Computed values

MACE-MPA-0+D3(BJ) (machine-learned potential) predicts that kesterite Cu2ZnGeS4 (space group I-4) (remark: without LO-TO splitting) has a maximum zone-center phonon frequency (no LO-TO splitting) of 360 cm^-1.
hybrid DFT (HSE06) predicts that tetragonal Co2 Ni1 Ru1 Si8 (space group P4/mmm) has a calculated VBM–CBM gap of 0.00 eV.
hybrid DFT (HSE06) gives trigonal S1 Se3 Zn4 (space group P3m1) (-1% equibiaxial strain in (0001)) a calculated VBM–CBM gap of 2.45 eV.
DFT (PBEsol) gives orthorhombic Ag1 Ba1 Pd1 Sr1 (space group Amm2) a lowest Γ-point phonon frequency excluding acoustic modes (imaginary reported as negative) of 63.75 cm^-1.
DFT (r2SCAN) predicts that NaZnP (space group P63/mmc) has a me* of 0.16 m_0.
DFT (PBEsol) gives monoclinic Bi2 F8 K1 Rb1 (space group C2/m) (remark: doubtful) a me* of 1.29 m_0.
TASK gives tetragonal Ag1 At4 In1 (space group I4̄) a hole conductivity effective mass (directional harmonic mean) of 0.859 m_0.
evGW@r2SCAN gives trigonal O9 Sn1 Sr3 Ti2 (space group P3̄m1) (uniaxial strain ε = -3.6% along [112̄0]) a calculated VBM–CBM gap of 5.30 eV.
hybrid DFT (HSE06) gives orthorhombic Cd2 S4 Se1 Zn3 (space group Imm2) a calculated minimum direct band gap of 2.346 eV.
hybrid DFT (HSE06) predicts that tetragonal Ag4 Ga2 La1 (space group I4/mmm) has a calculated VBM–CBM gap of 0.00 eV.
DFT (r2SCAN) predicts that tetragonal Co3 Ir5 (space group P4/mmm) (remark: without LO-TO splitting) has a maximum zone-center phonon frequency (no LO-TO splitting) of 260 cm^-1.
In the lab, CaSb2O6 (P-31m) shows a volume of 13.27 Å³/atom (294 K, diffraction). DFT (PBEsol) gives rosiaite-type CaSb₂O₆ a cell volume per atom of 13.5 Å^3/atom.